Calculated properties

* K2MnF5 (P4/mmm): rSCAN (remark: not the ground state) highest spin magnetic moment among all atomic sites 3.724 μB
* rhombohedral KCrF6 (potassium chromium fluoride) (R-3), parallel spin alignment: LDA highest spin magnetic moment among all atomic sites 0.797 μB
* Zr2Mn6B (Fm-3m), spins parallel: PBEsol highest spin magnetic moment among all atomic sites 1.835 μB, DOS near EF (about ±0.2 eV) 1.014 states/eV per atom, spin polarization near the Fermi level -35.78 %
* orthorhombic CdNiO2 (cadmium nickel oxide) (Pmmm), constrained to the MgNiO2 lattice: r²SCAN highest spin magnetic moment among all atomic sites 1.574 μB
* triclinic C8H24Cl2CuN4O8 (P-1): TM highest spin magnetic moment among all atomic sites 0.559 μB
* monoclinic Zn2MnWO6 (zinc manganese tungsten oxide) (P21/c): HSE06 highest spin magnetic moment among all atomic sites 4.515 μB
* cubic Mn-Ir-Pt-Sn compound Mn4Ir3PtSn4 (P-43m), tetrahedral spin order: BLYP highest spin magnetic moment among all atomic sites 3.472 μB, energy difference ΔE with respect to the FM-initialised solution -72.84 meV per Mn atom, DOS near EF (about ±0.4 eV) 0.693 states/eV per atom
* orthorhombic Gd3AsO7 (C2221): PBEsol highest spin magnetic moment among all atomic sites 6.774 μB
* HfZrVSe6 (R3): HSE06+D3(BJ) highest spin magnetic moment among all atomic sites 1.233 μB
* monoclinic In2VF6 (indium vanadium fluoride) (C2/m), alternating spin-up and spin-down (001) planes: PBEsol highest spin magnetic moment among all atomic sites 1.048 μB, energy relative to the ferromagnetically initialized configuration 0.37 meV per V atom
* tetragonal PrTiGe (praseodymium titanium germanide) (P4/nmm): PBEsol highest spin magnetic moment among all atomic sites 2.034 μB
* rhombohedral CaReF6 (calcium rhenium fluoride) (R-3): B1WC highest spin magnetic moment among all atomic sites 2.598 μB, median energy of optical transitions 12.99 eV
* monoclinic FeBi2F8 (iron bismuth fluoride) (C2/m), biaxially strained by +1% in the (001) plane: PBEsol highest spin magnetic moment among all atomic sites 3.432 μB, strain-induced change in total energy 0.925 meV/atom, mean in-plane stress (negative in compression) 1.002 GPa
* monoclinic Co-Pt compound Co2Pt (C2/m), 90° spin spiral: PBEsol highest spin magnetic moment among all atomic sites 1.363 μB, energy referenced to the solution from a parallel initial spin alignment 214.0 meV per Co atom, DOS near EF (about ±0.4 eV) 1.828 states/eV per atom
* CeCoSb2 (P4/nmm), spins up-up-down-down: LDA highest spin magnetic moment among all atomic sites 0.590 μB, energy referenced to the solution from a parallel initial spin alignment 45.07 meV per Co atom
* C4H12CuN2O4 (P21/c): r2SCAN+D3(BJ) highest spin magnetic moment among all atomic sites 0.648 μB
* tetragonal Na5Co2S4Br (I4mm): LDA highest spin magnetic moment among all atomic sites 1.577 μB
* trigonal K2BaMnV2O8 (P-3m1): r2SCAN+SOC highest spin magnetic moment among all atomic sites 4.455 μB, maximum absolute local orbital moment 0.001 μB
* rhombohedral Mn3WO6 (manganese tungsten oxide) (R-3): HSEsol (remark: not the ground state) highest spin magnetic moment among all atomic sites 4.554 μB, median energy of optical transitions 7.101 eV [measured: Mn3WO6 (Ni3TeO6-type, R3): ordered moment = 4.2 μB (for Mn, 5 K, neutron powder diffraction)]
* trigonal Cd2Mn2SeTe3 (P3m1): PBEsol+SOC highest spin magnetic moment among all atomic sites 4.347 μB, maximum absolute local orbital moment 0.022 μB
* tetragonal Sr2Mn2OSe2F2 (I4/mmm), FM ordering: PBEsol+U highest spin magnetic moment among all atomic sites 4.529 μB
* Pd2CrTe4 (C2/m), spins parallel: r²SCAN highest spin magnetic moment among all atomic sites 3.263 μB
* Pr2Zr2O5S2 (I4/mmm): PBEsol highest spin magnetic moment among all atomic sites 1.901 μB
* monoclinic FeTaNbO6 (iron tantalum niobium oxide) (Cm), moments aligned ↑↑↓: LDA highest spin magnetic moment among all atomic sites 3.490 μB, energy referenced to the calculation started from parallel spins 29.46 meV per Fe atom